In experiments on bulk SnS2 (CdI2 type, P-3m1), the smallest direct gap is 2.88 eV (single crystal, forbidden direct transitions, optical absorption). A sheet of 4H-SnS2 [P63mc] (3 layers) was studied in HSE06@PBE, where its computed minimum direct band gap equals 2.352 eV. the Si3Sn (100) surface [P2/m, monoclinic] (11.4-Å-thick slab passivated with hydrogen) was studied in HSE06@PBE, where its ionisation energy equals 4.76 eV. Within DFT-PBE, As2In4NSb [Pm, monoclinic] (remark: doubtful: the cell and its end members may not have kept one structure) is found to have a formation energy referenced to the Pmm2 phases of In4As3Sb and In4N3Sb of 68.75 meV per atom. the GaIn2P3 (100) surface [I-4m2, tetragonal] (4.0 Å thick) was studied in DFT-PBE, where its ionisation energy equals 5.25 eV. Ge2IrNi3Si2 [Pm, monoclinic] was studied in DFT-PBEsol, where its DOS near E_F (about ±0.4 eV) equals 0.304 states/eV per atom. Experimentally, In2Te3 (cubic, F-43m) has a formation enthalpy of -191.6 kJ/mol (298 K). indium(III) telluride [R-3m, rhombohedral] was studied in PET-OMat-S (machine-learned potential) (remark: doubtful: it includes the strain energy of another functional's geometry), where its formation enthalpy equals -0.23 eV atom⁻¹. GST [Cm, monoclinic] was studied in DFT-PBE, where its mean atomic volume equals 32.2 Å3/atom. the As2Ga3Sb (100) surface [I-4m2, tetragonal] (8.2 Å thick) was studied in DFT-PBEsol, where its EA equals 4.03 eV. A freestanding sheet of Se3TeW2 [C2/m, monoclinic] (1 monolayer) was studied in DFT-PBE, where its effective mass of electrons equals 0.40 mₑ. When undoped GaP (zincblende, F-43m) is measured, the band gap is 2.27 eV (300 K, indirect). Within PBE+D3(BJ), the Zn_Ga defect in gallium phosphide [I-4m2, tetragonal] (+1.5% equibiaxial strain parallel to (001), Zn doping level 25%) is found to have a computed largest E_g near the Fermi energy of 1.348 eV and a computed HOMO-LUMO energy gap ΔE_HL of 0.000 eV. Within GLLB-SC, a freestanding sheet of GeSe2Sn [P21/m, monoclinic] (1 monolayer) is found to have an effective mass of electrons of 0.20 mₑ. As measured, LaB6 (Pm-3m) has a = 4.145 Å. lanthanum hexaboride [Pm-3m, cubic] was studied in DFT-r2SCAN, where its unit-cell parameter a equals 4.153 angstrom. As measured, Si2Th3 (P4/mbm) has a formation enthalpy of -0.5796 eV/atom (298 K). Within SevenNet-0 (machine-learned potential), Si2Th3 [P4/mbm, tetragonal] is found to have a formation enthalpy of -0.65 eV atom⁻¹. A neutral Li vacancy (11-fold site) in Li3Bi [P63/mmc] (24-atom cell) was studied in DFT-PBEsol, where its avg. 1NN radial relaxation around the defect (+ outward, − inward) equals -0.087 angstrom and its maximum host-atom displacement equals 0.366 angstrom. Within DFT (LDA), the O3SbTi (11-20) surface [R3m, rhombohedral] (8.5 Å thick) is found to have a DOS near E_F (about ±0.2 eV) of 0.746 states/eV per atom, a spin polarization near the Fermi level of 31.36 % and a largest local magnetic moment (spin contribution) of 0.361 μB. Pb4Se3Te [Pm-3m, cubic] was studied in LAK, where its mean atomic volume equals 33.0 Å3/atom. The (100) surface of In4AlP2As3 [C2] (18.7 Å film) was studied in DFT-PBEsol, where its ionisation energy equals 4.45 eV. Within SevenNet-l3i5+D3(BJ) (machine-learned potential), Ti2SnGeO8 [Immm] is found to have a mean atomic volume of 10.8 Å3/atom. Within DFT-PBEsol, HSnV [P-6m2, hexagonal] is found to have an elastic modulus C13 of 112.0 GPa, an elastic modulus C33 of 191.7 GPa, an elastic modulus C44 of 107.0 GPa, a polycrystalline Poisson's ratio ν (Hill average) of 0.277, a longitudinal wave speed c_L in a polycrystal of 5.465 km s⁻¹ and a polycrystalline shear wave velocity of 3.035 km s⁻¹. The neutral Li_i defect in galena (lead sulfide) (32-atom cell, Pb-rich growth conditions) was studied in DFT (LDA) (remark: doubtful: it includes the strain energy of another functional's geometry), where its formation energy E_f equals -0.79 eV. A freestanding sheet of Sb4SeTe5 [Cm, monoclinic] (1 monolayer) was studied in RPBE+D3(BJ) (remark: doubtful), where its EA equals 4.27 eV. Al6Ga4InN12Sc [P1, triclinic] was studied in MACE-MPA-0 (machine-learned potential), where its mean atomic volume equals 11.7 Å3/atom. In the lab, Nd2CuO4 (I4/mmm) shows an ordered moment of 1.3 μB (for Nd, roughly, at 0.4 K, by neutron scattering, on a single crystal). neodymium cuprate [I4/mmm, tetragonal] was studied in DFT-HSE06 (remark: doubtful), where its largest local magnetic moment (spin contribution) equals 2.821 μB. Within MACE-MPA-0 (machine-learned potential), Fe5Ni4Pt [Pmmm, orthorhombic] is found to have a lowest optical-branch frequency at the BZ center (negative for an imaginary mode) of 49.83 1/cm.